- rock-salt ZnO (space group Fm-3m), +1.5% uniaxial strain along [001]: HSE computed energy gap 2.57 eV [experiment: unstrained ZnO (hexagonal): band gap 3.3 eV (298 K, direct, approximate)]
- Y₂Ni₂Ga (space group Immm), +1.5% biaxial strain in the (001) plane: HSE computed energy gap 0.00 eV
- HfTiNbN3 (space group I4mm), at 1.5 GPa: PBEsol+DMFT computed energy gap 0.00 eV
- HfTi2GeC4 (space group P3m1): TASK computed energy gap 1.27 eV
- 3R-molybdenum disulfide, +2.4% shear strain between [1-100] and [0001]: TASK computed energy gap 1.27 eV
- LaHf₃ (space group Cmmm): HSE computed energy gap 0.00 eV
- Pb₃Ge₁₁ (space group R3m): HSE computed energy gap 0.00 eV
- AlB₂P₂Sb (space group P3m1), on the lattice of GaB2P2Sb: HISS computed energy gap 1.28 eV
- BaCaZnAu2 (space group I-4m2): HSE computed energy gap 0.00 eV
- KCd₂InSe₄ (space group I4̄2m), +3% biaxial strain in the (001) plane, other dimensions held: GGA-PBEsol (remark: doubtful: it relaxed to a cell whose proportions differ from the given one's by over 8%) computed energy gap 0.54 eV
- Na2TlPS4 (space group I-42m): evGW0@r2SCAN computed energy gap 4.31 eV
- ordered TiPtS₁.₅Se₂.₅ (space group Pm): PBEsol+DMFT computed energy gap 0.00 eV
- CoBi₂O₆ (space group P3̄1m): r2SCAN+rVV10 computed energy gap 0.00 eV
- vanadium ditelluride (VTe₂) (space group P6̄m2), +2% biaxial strain in the (0001) plane: HSE computed energy gap 0.00 eV
- yttrium sulfide (Y₂S₃) (space group C2/m), on the lattice of Sc2S3: HSE computed energy gap 1.78 eV [experiment: unstrained Y2S3 (monoclinic, P21/m): band gap 2.58 eV]
- KTlO₂ (space group P6₃/mmc): r2SCAN+D3(BJ)-ATM computed energy gap 1.37 eV
- Ag₂CuAsS₄ (space group I4̄): GGA-PBEsol (remark: doubtful: the gap is so narrow that the bands may be crossed or inverted) computed energy gap 0.10 eV
- HfNb₂O₄ (space group I4₁/amd): HISS computed energy gap 0.00 eV
- Ga₂H₂IBr₃ (space group P3m1): r2SCAN+D3(BJ) computed energy gap 0.00 eV
- ZrPdIn5 (space group P4/mmm): HSE03 computed energy gap 0.00 eV
- CrTe2 (space group P63/mmc): HSE (remark: not the ground state; doubtful) computed energy gap 0.86 eV
- BaAu₃B₂ (space group P6/mmm): HSE computed energy gap 0.00 eV
- Zn2Ga3AlO8 (space group R-3m): GGA-PBEsol computed energy gap 2.81 eV
- NaMg2GaO4 (space group I-42m): HSE computed energy gap 4.82 eV
- Na₂AgBr₃ (space group Immm): HSE computed energy gap 3.50 eV
- V₂MoO₈ (space group Cmm2), -1% uniaxial strain along [100]: DD-r2SCANH computed energy gap 2.71 eV
- BaCN2 (space group R-3m), +1% biaxial strain in the (0001) plane, other dimensions held: SCAN+rVV10 computed energy gap 2.98 eV
- rhombohedral indium monoselenide, -1.2% biaxial strain in the (0001) plane: r2SCANh computed energy gap 1.50 eV [experiment: unstrained InSe (layered bulk crystal, polytype not specified, R3m): band gap 1.35 eV (optical transmission)]
- ordered Zr₀.₂₅Ti₀.₂₅Hf₀.₅O₂ (space group Immm): LDA+U computed energy gap 2.74 eV
- CaRh₃Ga₂ (space group P6/mmm): HSE computed energy gap 0.00 eV
- SrLaCu₂P₂ (space group P3̄m1): GGA-PBEsol computed energy gap 0.00 eV
- ZnGa₄P₄S (space group R3m), +0.5% biaxial strain in the (11-20) plane: GGA-PBEsol computed energy gap 1.40 eV